Computed values

According to r2SCAN, Ru$_3$Ba$_4$O$_{10}$ (#64) has a lattice constant a of 5.780 Å, a lattice constant b of 13.270 Å and a lattice constant c of 13.106 Å. As measured, it has a = 5.774 Å (single crystal, 300 K, single-crystal X-ray diffraction, on the paper's own axes). At the PBE0 level, EuB6 (Pm-3m) shows a lattice constant a of 4.167 Å. As measured, it has a = 4.185 Å (single crystal). At the r2SCANh level, Rh$_3$Nb (#221) shows a lattice constant a of 3.853 Å. Measurements on Rh3Nb (Pm-3m) find a = 3.865 Å (diffraction). At the PBEsol level, vysotskite (palladium monosulfide) shows a lattice constant a of 6.404 Å and a lattice constant c of 6.581 Å. Experimentally, it has a = 6.43, c = 6.63 Å (tetragonal). At the optB86b-vdW level, Ca$_5$B$_3$O$_9$F (#8) shows a lattice constant a of 8.124 Å, a lattice constant b of 16.063 Å, a lattice constant c of 3.524 Å and a cell angle β of 100.64 degrees. Experimentally, it has a = 8.129, b = 16.051, c = 3.539 Å (diffraction structure determination, on the paper's own axes). At the RPBE level, arcanite (dipotassium sulfate) shows a lattice constant a of 7.855 Å, a lattice constant b of 6.039 Å and a lattice constant c of 10.633 Å. When it is measured, a = 7.451, b = 5.75, c = 10.04 Å (200 K, diffraction, on the paper's own axes). At the AM05 level, LaTe$_3$ (lanthanum tritelluride) (#63) shows a lattice constant a of 4.365 Å, a lattice constant b of 27.508 Å and a lattice constant c of 4.364 Å. Experimentally, it has a = 4.392, b = 26.245, c = 4.417 Å (powder XRD, on the paper's own axes). At the vdW-DF2 level, ilmenite-type cobalt titanium trioxide shows a lattice constant a of 5.169 Å and a lattice constant c of 14.248 Å. Experimentally, CoTiO3 (R-3) has a = 5.066, c = 13.918 Å (ilmenite type, 298 K, X-ray diffraction).